DFT results

rev-vdW-DF2 run on ZnNiLu2 [Amm2] finished: density of states within about 0.2 eV of the Fermi level = 0.775 states/eV per atom, mean Fermi velocity = 3.277 10⁵ m/s
DFT-r2SCAN run on CsCl-type MnNi, +4.5% uniaxial deformation along [111] finished: net magnetic moment = 2.42 μB per atom
PBE0 run on FeKO6Cl [P312] finished: net magnetic moment = 0.22 μB per atom
LAK run on A15 niobium-three-tin finished: formation energy = -0.21 eV per atom [lab value: NbSn0.3333 (alloy, Pm-3n): formation enthalpy = -21.59 kJ/mol (298 K, Knudsen effusion mass spectrometry at high temperature)]
PET-OMat-S (machine-learned potential) run on Ni2MoTi3 [P4/mmm] finished: elastic constant C44 = 36.70 GPa, Poisson's ratio (Hill average) = 0.367, longitudinal speed of sound in a polycrystal = 5.589 km/s, transverse speed of sound in a polycrystal = 2.560 km/s, elastic Debye temperature = 353.2 K
PET-OMat-S (machine-learned potential) run on InTiSb [P4/nmm] finished: elastic constant C44 = 24.55 GPa, Poisson's ratio (Hill average) = 0.376, longitudinal speed of sound in a polycrystal = 3.815 km/s, transverse speed of sound in a polycrystal = 1.700 km/s, elastic Debye temperature = 203.3 K
r²SCAN+D4 run on InAl3B2P6 [P3m1] finished: volume = 18.1 Å³ per atom
HSEsol run on CuNa4KO2Se [P4/mmm], +1.5% uniaxial deformation along [001] finished: calculated band gap = 2.68 eV
DFT-HSE06 run on Mo2PbBaO6 [Fm-3m] finished: volume = 12.8 Å³ per atom
DFT-r2SCAN run on tetragonal iron hemiboride finished: density of states within about 0.4 eV of the Fermi level = 0.460 states/eV per atom, spin polarisation near the Fermi level = -44.67 %, largest spin moment on one atom = 2.491 μB [lab value: ordered moment = 1.9 μB (tetragonal CuAl2-type, for Fe)]
DFT-HSE06 run on silicon(IV) selenide (SiSe2) [I-42d], lattice fixed to that of SiS2 finished: calculated smallest direct gap = 2.509 eV
DFT-r2SCAN run on MgCaScIn [F-43m] finished: resistivity at 300 K = 25.8 μΩ cm